First-principles data

## trigonal CsInCdCl6 in P312
SCAN results
theoretical band-gap energy: 4.24 eV

## Mn2CrSnS6 in R3
GAM results
remark: doubtful: it includes the strain energy of another functional's geometry
ΔH_f: -0.37 eV/atom

## tetragonal Fr2NaLiSe2 in P-4m2, on the lattice of Fr2NaLiTe2
SOGGA11-X results
theoretical smallest direct gap: 3.678 eV

## monoclinic Mg3Y4Co2 in P2/m, +0.75% uniaxial strain along [100]
r²SCAN results
longest center-to-vertex distance in the Y coordination polyhedron: 2.898 Å
mean transverse normal strain: -0.271 %

## trigonal Ag3HfRh8 in P3m1
HSE results
cell volume per atom: 15.6 Å3/atom

## CaCu2Ga in R-3m
PBEsol+D3(BJ) results
ΔH_f: -0.23 eV/atom

## rhombohedral PtIn2GeO6 in R3, +2.4% uniaxial strain along [0001]
r²SCAN+D3(BJ) results
energy difference ΔE with respect to the unstrained lattice: 2.524 meV atom⁻¹
axial stress under uniaxial loading (tensile positive): 2.895 GPa

## WV4C5 in P3m1
GGA-PBEsol results
ΔH_f: -0.01 eV/atom

## monoclinic TaV5O12 in C2/m
GGA-PBEsol results
electronic DOS in a window of about ±0.4 eV centered on the Fermi energy: 0.491 states/eV per atom
electron spin polarization in an energy window around E_F: 78.08 %
maximum spin magnetic moment on a single atom: 1.226 Bohr magnetons

## tetragonal KNa2VSe4 in I-42m
PBEsol+DMFT results
maximum long-time d-shell magnetic moment in the paramagnetic phase: 0.066 Bohr magnetons
max. d-shell μ_inst: 1.711 Bohr magnetons

## monoclinic CH7P7O4 in Pc
HISS results
theoretical band-gap energy: 2.15 eV

## tetragonal CoNiAgAl3 in I4/mmm, I4/mmm order with 100% unlike pairs
r²SCAN results
cell volume per atom: 13.1 Å3/atom

## Ta3TiRh4Cu16 in P-43m, at 4 GPa
r²SCAN results
electronic DOS in a window of about ±0.4 eV centered on the Fermi energy: 0.443 states/eV per atom

## orthorhombic WFeB2 in Pnma, +2% uniaxial strain along [001], other dimensions held
GGA-PBEsol results
electronic DOS in a window of about ±0.4 eV centered on the Fermi energy: 0.495 states/eV per atom
energy difference ΔE with respect to the unstrained lattice: 4.761 meV atom⁻¹
axial stress under uniaxial loading (tensile positive): 8.282 GPa

## NiAs-type magnesium telluride in P63/mmc
M06-SX results
cell volume per atom: 25.9 Å3/atom
measured: MgTe (P63mc): volume = 33.00 Å³/atom (diffraction)

## triclinic C4H10Br2CuN10 in P-1, at 2 GPa
r²SCAN+rVV10 results
remark: doubtful
electron band mass: 5.14 m₀

## monoclinic Co2Cu4Al in C2/m
EAM (force field) results
remark: doubtful: it relaxed to a cell whose proportions differ from the given one's by over 8%
lowest zone-center optical phonon frequency (negative if imaginary): 81.53 cm-1

## hexagonal Hf3Pd2Al3 in P-62m, -3% uniaxial strain along [1-100]
LDA (VWN) results
electronic DOS in a window of about ±0.2 eV centered on the Fermi energy: 0.568 states/eV per atom

## A-type Y2O3 in P-3m1
GGA-PBEsol results
C33: 182.4 GPa
C44: 87.57 GPa
VRH Poisson's ratio: 0.347
longitudinal sound velocity v_l (polycrystalline): 6.234 km s⁻¹
polycrystalline transverse sound velocity: 3.014 km s⁻¹
elastic-constant Debye temperature T_D: 426.2 K
measured: Y2O3 (Ia-3): Poisson's ratio = 0.3, longitudinal speed of sound = 6.876 km/s (polycrystal, 99.99% dense, ultrasonic pulse-echo), transverse speed of sound = 3.712 km/s (polycrystal, 99.7% dense, ultrasonic); Y2O3 (cubic, Ia-3): Debye temperature = 465 K (single crystal)

## hexagonal BaCo3Cu2 in P6/mmm
TM results
net magnetic moment μ: 0.67 μB per atom

## rhombohedral V4TiC5 in R-3m, +2% biaxial strain in the (0001) plane
HSE results
cell volume per atom: 9.2 Å3/atom

## monoclinic ordered GaP0.6As0.4 in C2
GFN1-xTB (tight binding) results
cell volume per atom: 23.0 Å3/atom

## monoclinic Cs2H2Te in C2/c
evGW0@r²SCAN results
theoretical band-gap energy: 4.53 eV

## trigonal CdZn2SeTe2 in P3m1, -0.75% uniaxial strain along [11-20]
HSE results
theoretical smallest direct gap: 0.984 eV
energy difference ΔE with respect to the unstrained lattice: -0.118 meV atom⁻¹
axial stress under uniaxial loading (tensile positive): -0.415 GPa